First-principles data

PBEsol predicts that Zr2Ir2FeCo (space group C2/m, #12) has a computed band gap of 0.00 eV. HSE06 gives a sheet of Sn2S3 (space group P21/m, #11) (1-layer) a computed band gap of 1.72 eV. In the lab, bulk Sn2S3 (Pnma) shows a band gap of 1.15 eV (powder, optical measurement).